hexagonal FeN₃O₃Br [P6₃mc] / rVV10 (remark: doubtful) / hole effective mass (harmonic mean over directions) 4.049 m_0
monoclinic SrCd₂Br₆ [C2/m] / HSE06 / calculated lowest direct bandgap 3.932 eV
Zr2CoGe2 [C2/m], at 15 GPa / HSE06 / DOS near EF (about ±0.2 eV) 0.359 states/eV per atom
L21 MnCo₂Al, (001) in-plane biaxial strain of +1.5%, no out-of-plane cell relaxation / r2SCAN / magnetic moment 1.2 μB/atom; vs observed: unstrained MnCo2Al (Fm-3m): saturation moment per atom 1.002 μB (polycrystal, 4.2 K, magnetisation at 70 kOe)
tetragonal Cs₂InH₅ [P4/mmm] / HSE06 / mass density 3.593 g cm⁻³ / avg. NN distance rNN 2.242 Å / unit cell dimension a 6.569 Å / cell length c 4.131 Å / average first-shell bond length around the H site 1.969 Å
hexagonal cobalt monoboride [P6̄m2], with the lattice vectors of RuB / HSE06 / magnetic moment 0.7 μB/atom
orthorhombic Y₄CdAuZn₂ [Pmm2], (100) in-plane biaxial strain of +2.25% / SevenNet-0 (machine-learned potential) / strain energy 5.503 meV/atom / average in-plane normal stress (+ tensile, − compressive) 1.621 GPa
trigonal Co₂Al₃ [P3̄m1] / r2SCAN / bulk modulus K 153 GPa
trigonal Nb₃WAl₂B₂ [P3m1] / r2SCAN / mass density 7.529 g cm⁻³ / avg. NN distance rNN 2.362 Å / unit cell dimension a 3.147 Å / cell length c 13.84 Å / average distance from the W site to its 3 nearest neighbors 2.166 Å
triclinic C₈H₁₄O₆Te₂ [P1̄] / OFR2 (remark: doubtful: it includes the strain energy of another functional's geometry) / E_form -0.4 eV per atom
brannerite-type zinc metavanadate, (010) in-plane biaxial strain of -3% / r2SCAN / mean atomic volume 11 Å^3/atom; vs observed: unstrained ZnV2O6 (C2): volume 11.07 Å³/atom (diffraction)
tetragonal Ru₃Ni [P4/mmm] / LDA (remark: without LO-TO splitting) / ω_max(Γ) 253 cm-1
CdHg2ZnTe4 [I-4] / SevenNet-l3i5 (machine-learned potential) / E_form -0.3 eV per atom
hexagonal PbHSeBr [P6₃mc] / HSE06 / E_form -0.5 eV per atom
rhombohedral Ir₃Te₂ [R32] / WC (remark: doubtful: it includes the strain energy of another functional's geometry) / E_form 0.2 eV per atom
trigonal CsKSn₂As₂ [P3m1] / PET-OMat-S+D3(BJ) (machine-learned potential) / Voigt–Reuss–Hill shear modulus 15.35 GPa / Hill-averaged Young's modulus 38.72 GPa / stiffness matrix element C11 47.44 GPa / stiffness matrix element C12 20.51 GPa / stiffness matrix element C13 16.10 GPa / stiffness matrix element C33 43.91 GPa
Ru7Mn3 [P3m1] / PBEsol / mean atomic volume 13 Å^3/atom
cubic Pt₃In₇ [Im3̄m] / PBEsol / mean atomic volume 21 Å^3/atom; vs observed: volume 20.95 Å³/atom (293 K, diffraction)
trigonal Al₆Te₂Se₃S [P3m1], (0001) in-plane biaxial strain of +2%, no out-of-plane cell relaxation / HSE06+D3 / avg. NN distance rNN 2.511 Å / shortest Te–neighbor distance in the first coordination shell 2.620 Å / maximum first-shell bond length around tellurium 2.620 Å
monoclinic tin niobate [C2/c], -3.6% [100] uniaxial strain / HSE06 / calculated lowest direct bandgap 2.575 eV
MnRePt6Ni [Fmm2] / PBEsol (remark: doubtful) / mass density 19.19 g cm⁻³ / avg. NN distance rNN 2.623 Å / unit cell dimension a 3.834 Å / length of lattice vector b 11.54 Å / cell length c 11.50 Å / average distance from the Re site to its 12 nearest neighbors 2.658 Å
trigonal PbHgSe₂ [P3m1] / PBEsol / E_form -0.3 eV per atom
trigonal SrSbAsO₆ [P3̄1c] / PBEsol / 193 nm extinction coefficient 0.219 / zero-frequency electronic refractive index (directional average) 1.878 / signed birefringence (nε − nω) -0.190
monoclinic FeSbTe [P2₁/c] / AM05 (remark: doubtful) / electron effective mass m* 1.89 m_0